face-centered cubic rhodium metal
functional: GGA-PBE
atomic volume: 14 Å^3/atom
lab value: volume 13.75 Å³/atom (diffraction)

In3Al3N5P [P3m1]
functional: r2SCAN0
theoretical band gap E_g: 0.6 eV

WMoRuO9 [P4mm], +2% biaxial strain in the (110) plane, other dimensions held
functional: GGA-PBEsol
remark: doubtful
mean density of states in a window of roughly ±0.4 eV centred on E_F: 0.319 states/eV per atom

V2HfTa2C5 [Immm], +1.6% biaxial strain in the (010) plane
functional: GGA-PBEsol
remark: doubtful: the k-mesh, or the interpolation on it, may be too coarse
mean density of states in a window of roughly ±0.2 eV centred on E_F: 0.381 states/eV per atom